DFT results

1. IrO2 (space group P42/mnm), biaxially strained by -2.4% in the (001) plane: DFT (LDA) DOS within ~0.2 eV of E_F 0.450 states/eV per atom
2. InScN2 (space group P3m1), biaxially strained by +3.6% in the (0001) plane: DFT (PBEsol) mean atomic volume 14 Å³ per atom
3. MoTi2 (space group P-3m1), using the W2Mo cell parameters: DFT (PBE) calculated electronic band gap 0.0 eV
4. ZnSiN2 (space group R3m), biaxially strained by +0.75% in the (0001) plane: PBEsol+D3(BJ) calculated smallest direct gap 0.643 eV
5. ZnGeN2 (space group R-3m): DFT (PBEsol) θ_D^el 587.2 K
6. LaAuGe (space group P63mc), at 1.5 GPa: DFT (LDA) calculated electronic band gap 0.0 eV
7. TiCs2Cl6 (space group Fm-3m), biaxially strained by -0.8% in the (001) plane: DFT (r2SCAN) mass density 3.212 g/cc, mean nearest-neighbour (NN) spacing 2.637 Å, shortest Cl–X distance (X in the first shell) 2.354 Å, longest center-to-vertex distance in the Cl coordination polyhedron 2.359 Å, relative change in the (001) interplanar spacing 0.801 % [expt.: unstrained TiCs2Cl6 (Fm-3m): density = 3.28 g/cm³ (298 K)]
8. HgZnTe2 (space group P-4m2): DFT (PBE) mean atomic volume 33 Å³ per atom
9. YGa2 (space group P6/mmm), -1.5% biaxial strain in the (11-20) plane: DFT (PBEsol) (remark: without LO-TO splitting) ω_max(Γ) 284 cm-1
10. YB2 (space group P6/mmm), using the ScB2 cell parameters: DFT (r2SCAN) phonon-limited in-plane resistivity ρ_ab at 300 K 14.91 uOhm cm, c-axis ρ_e-ph at 300 K 19.89 uOhm cm, λ_ep 0.618, mean free path of electrons at 300 K 7.704 nm [expt.: unstrained YB2 (AlB2 type, P6/mmm): resistivity = 39 μΩ cm (single crystal, in the basal plane); unstrained YB2 (phase not stated): resistivity = 39 μΩ cm (298 K, probably sintered sample)]
11. Cd2MgS3 (space group I-4m2), using the MgZn2S3 cell parameters: HSE06@PBE calculated smallest direct gap 3.201 eV
12. Ge3Si (space group P-4m2): HSEsol calculated electronic band gap 0.9 eV
13. CaF2 (space group Fm-3m): PBEsol+D3 (remark: without LO-TO splitting) ω_max(Γ) 328 cm-1 [expt.: highest zone-centre phonon = 323 cm⁻¹ (fluorite, single crystal, 300 K, Raman spectroscopy)]
14. delafossite InAgO2: HSE06@PBE calculated electronic band gap 1.5 eV [expt.: band gap = 2.05 eV (3-layer polytype, powder, diffuse reflectance)]
15. rock-salt RbI: DFT (r2SCAN) mean atomic volume 51 Å³ per atom [expt.: volume = 49.47 Å³/atom (diffraction)]
16. Cd4SrBaAs4 (space group C2/m): DFT (LDA) (remark: doubtful: it includes the strain energy of another functional's geometry) ΔE_mix vs. P-3m1 BaCd2As2 and P-3m1 SrCd2As2 4.766 meV atom⁻¹
17. Mg2SrAs2 (space group P-3m1): DFT (PBEsol) mean atomic volume 25 Å³ per atom
18. BAl2P3 (space group P3m1): DFT (PBEsol) mass density 2.501 g/cc, mean nearest-neighbour (NN) spacing 2.168 Å, unit cell dimension a 3.637 Å, c lattice constant 9.141 Å, B-site bond length averaged over the 4 nearest neighbours 2.129 Å
19. In2BP3 (space group I-4m2): DFT (PBEsol) (remark: doubtful: the gap is so narrow that the bands may be inverted) effective mass of electrons 0.28 m_e
20. AlNbC (space group P4/nmm): DFT (r2SCAN) unit cell dimension a 3.170 Å, c lattice constant 7.801 Å, mass density 5.587 g/cc, mean nearest-neighbour (NN) spacing 2.055 Å
21. GaBPSb (space group P3m1), biaxially strained by +1% in the (0001) plane: PET-OMAD-S (machine-learned potential) direction-averaged lattice contribution to the thermal conductivity at 300 K 53.76 W m-1 K-1, κ_ph(300 K) perpendicular to the c axis 59.93 W m-1 K-1, lattice thermal conductivity κ_L along c at 300 K 41.42 W m-1 K-1, κ_l,avg (300 K, no isotope scattering) 56.38 W m-1 K-1
22. NiAs-type CuSn, biaxially strained by +2.4% in the (0001) plane: DFT (PBEsol) in-plane ρλ product 8.561 10⁻¹⁶ Ω m², ρλ figure of merit for c-axis transport 10.12 10⁻¹⁶ Ω m², strain-induced change in total energy 12.30 meV atom⁻¹, mean in-plane stress (negative in compression) 4.353 GPa
23. wurtzite ZnS (space group P63mc), starting from the wurtzite structure: HSEsol calculated electronic band gap 3.4 eV [expt.: band gap = 3.91 eV (2H, 2 K, gap at Gamma)]
24. NbTaHfN3 (space group I4mm): PBE+rVV10L DOS within ~0.2 eV of E_F 0.366 states/eV per atom
25. 3C-SiC (space group F-43m), at 20 gigapascals: GW (G₀W₀@PBEsol) calculated electronic band gap 2.2 eV [expt.: SiC (3C, F-43m) at ambient pressure: band gap = 2.4 eV (indirect)]
26. half-Heusler ZnLiN: PBE0 calculated smallest direct gap 2.460 eV [expt.: band gap = 1.98 eV (photoacoustic spectroscopy)]
27. zinc-blende CdTe (space group F-43m): PBE+SOC effective mass of electrons 0.05 m_e [expt.: electron mass = 0.11 m_e (zincblende, 300 K)]
28. rock-salt YS (space group Fm-3m): DFT (PBEsol) incompressibility 105 GPa [expt.: bulk modulus = 93 GPa (powder, high-pressure energy-dispersive XRD)]
29. rock-salt SrSe, applied [001]–[110] shear of +6.75%: DFT (LDA) strain-induced change in total energy 9.043 meV atom⁻¹, shear stress component 1.488 GPa
30. cubic AlP, applied [001]–[110] shear of +2.25%: PBE+D4 strain-induced change in total energy 1.990 meV atom⁻¹, shear stress component 1.401 GPa
31. bcc W: PW91 DOS within ~0.4 eV of E_F 0.491 states/eV per atom
32. ZrTaNb2N4 (space group P-6m2): DFT (r2SCAN) DOS within ~0.2 eV of E_F 0.221 states/eV per atom, modulus of rigidity (Hill average) 195.8 GPa, Hill-averaged Young's modulus 487.2 GPa, elastic stiffness constant C11 593.8 GPa, elastic stiffness constant C12 202.7 GPa, elastic stiffness constant C13 154.7 GPa